{"formula": "PbZn3Se2Te2", "sg": "No. 8", "xc": "r2SCAN", "formation energy [eV per atom]": -0.56}
{"formula": "Cu2GeS3", "sg": "No. 44", "case": "+1.2% uniaxial strain along [001]", "xc": "PBEsol", "DOS near EF (about ±0.2 eV) [states/eV per atom]": 0.092, "total energy per atom referenced to zero strain [meV atom⁻¹]": 0.451, "applied uniaxial stress (σ > 0 for tension) [GPa]": 0.685}
{"formula": "CaY2O4", "sg": "Fd-3m", "xc": "PBEsol", "cell volume per atom [Å3/atom]": 15.5}
{"formula": "GeAlSbSe", "sg": "No. 156", "xc": "r²SCAN+D3(BJ)", "formation energy [eV per atom]": -0.36}
{"formula": "In4GaP2Sb3", "sg": "R3m", "xc": "TM", "remark": "doubtful: it includes the strain energy of another functional's geometry", "formation energy [eV per atom]": -0.05}
{"formula": "Ga4PAsSb2", "sg": "Pmm2", "xc": "PBEsol", "aggregate shear-wave velocity VS [km/s]": 2.654, "Debye characteristic temperature from elastic data [K]": 300.9}
{"formula": "SiTiN2O", "sg": "No. 107", "xc": "AM05", "remark": "without LO-TO splitting", "highest Γ-point phonon frequency [cm^-1]": 947}
{"formula": "SrCl2", "sg": "Pnma", "xc": "LDA", "computed band gap [eV]": 5.47, "expt.": "SrCl2 (Fm-3m): band gap = 7.5 eV"}
{"formula": "ordered Ga0.4Al0.6N", "sg": "No. 160", "case": "-1.2% biaxial strain in the (0001) plane", "xc": "r2SCAN", "cell volume per atom [Å3/atom]": 10.6}
{"formula": "VF5", "sg": "No. 85", "case": "at 1.5 GPa", "xc": "vdW-DF2", "cell volume per atom [Å3/atom]": 13.0, "expt.": "VF5 (Pnma) at ambient pressure: volume = 14.16 Å³/atom (diffraction)"}
{"formula": "Ga6Se5S", "sg": "No. 156", "xc": "HSE06+D3(BJ)", "computed band gap [eV]": 1.76}
{"formula": "Ge2N2O", "sg": "No. 139", "xc": "LDA", "remark": "without LO-TO splitting", "highest Γ-point phonon frequency [cm^-1]": 994}
{"formula": "Au2PdIn", "sg": "No. 119", "xc": "PBEsol", "cell volume per atom [Å3/atom]": 17.0}
{"formula": "Mg2Zn2CdS5", "sg": "No. 8", "xc": "PET-OMAD-S+D3(BJ) (machine-learned potential)", "formation energy [eV per atom]": -1.07}
{"formula": "Sc2Ti2BiSb", "sg": "No. 107", "xc": "PBEsol", "DOS near EF (about ±0.2 eV) [states/eV per atom]": 1.117}
{"formula": "Mg2Y2AgAu3", "sg": "No. 107", "xc": "PBEsol", "incompressibility [GPa]": 83}